Calculated properties

Q: What does MACE-MPA-0 (machine-learned potential) give for Ga2PN in P-4m2 (at 2 GPa) (remark: without LO-TO splitting)?
A: The maximum zone-center phonon frequency (no LO-TO splitting) is 358 1/cm.

Task: estimate the GGA-PBE result for Co2PdSi6 (cobalt palladium silicide) in I4/mmm, tetragonal (remark: without LO-TO splitting).
Answer: maximum zone-center phonon frequency (no LO-TO splitting) 394 1/cm

Q: What does GGA-PBE give for ZnTe in F-43m (-1% biaxial strain in the (001) plane) (remark: without LO-TO splitting)?
A: The maximum zone-center phonon frequency (no LO-TO splitting) is 171 1/cm.
In experiments on unstrained ZnTe (zinc blende, F-43m), the highest zone-centre phonon is 177 cm⁻¹ (single crystal, 300 K, off-resonance Raman).

Task: estimate the GGA-PBEsol result for chalcopyrite CuGaSe2 in I-42d (-0.5% uniaxial strain along [110]) (remark: without LO-TO splitting).
Answer: maximum zone-center phonon frequency (no LO-TO splitting) 245 1/cm
Measurements on unstrained CuGaSe2 (I-42d) find a highest zone-centre phonon of 257 cm⁻¹ (polarised infrared reflectivity).

Task: estimate the DFT-LDA result for LiGaO2 (lithium gallium oxide) in P4/mmm, tetragonal (uniaxial [001] strain of -0.8%) (remark: without LO-TO splitting).
Answer: maximum zone-center phonon frequency (no LO-TO splitting) 721 1/cm

Task: estimate the GGA-PBE result for ordered PbS0.5Se0.5 in R-3m, rhombohedral ((11-20)-plane biaxial strain: +3%) (remark: without LO-TO splitting).
Answer: maximum zone-center phonon frequency (no LO-TO splitting) 176 1/cm

Task: estimate the r²SCAN result for L10 FePd in P4/mmm, tetragonal (at 2.5 GPa) (remark: without LO-TO splitting).
Answer: maximum zone-center phonon frequency (no LO-TO splitting) 256 1/cm

Q: What does PET-OMAD-S+D3(BJ) (machine-learned potential) give for Ge3Hf3N8 in R-3m, rhombohedral (remark: without LO-TO splitting)?
A: The maximum zone-center phonon frequency (no LO-TO splitting) is 807 1/cm.

Q: What does EAM (force field) give for intermetallic NiAl9 in P-6m2, hexagonal (remark: without LO-TO splitting)?
A: The maximum zone-center phonon frequency (no LO-TO splitting) is 291 1/cm.

Q: What does rSCAN give for β-brass (CuZn) (at 10 GPa) (remark: without LO-TO splitting)?
A: The maximum zone-center phonon frequency (no LO-TO splitting) is 235 1/cm.

Task: estimate the PET-OMat-S (machine-learned potential) result for intermetallic PtPdNi2 in P4mm, tetragonal (remark: without LO-TO splitting).
Answer: maximum zone-center phonon frequency (no LO-TO splitting) 255 1/cm

Q: What does CHGNet 0.3.0 (machine-learned potential) give for fluorite-type CoSi2 in Fm-3m, cubic ((001)-plane biaxial strain: +2.4%) (remark: without LO-TO splitting)?
A: The maximum zone-center phonon frequency (no LO-TO splitting) is 155 1/cm.

Task: estimate the MACE-MPA-0 (machine-learned potential) result for In3Au5S4 in C2/m (remark: doubtful: it relaxed to a cell whose proportions differ from the given one's by over 8%; without LO-TO splitting).
Answer: maximum zone-center phonon frequency (no LO-TO splitting) 366 1/cm

Task: estimate the GGA-PBEsol result for InGaPSb in P3m1, trigonal ((0001)-plane biaxial strain: -2.4%) (remark: without LO-TO splitting).
Answer: maximum zone-center phonon frequency (no LO-TO splitting) 336 1/cm

Task: estimate the GGA-PBEsol result for Zr4CAs4 in I4/mmm, tetragonal ((001)-plane biaxial strain: -1.2%) (remark: without LO-TO splitting).
Answer: maximum zone-center phonon frequency (no LO-TO splitting) 404 1/cm

Q: What does GGA-PBEsol give for Bi2ScAlO6 (bismuth scandium aluminum oxide) in P4/mmm, tetragonal (remark: without LO-TO splitting)?
A: The maximum zone-center phonon frequency (no LO-TO splitting) is 785 1/cm.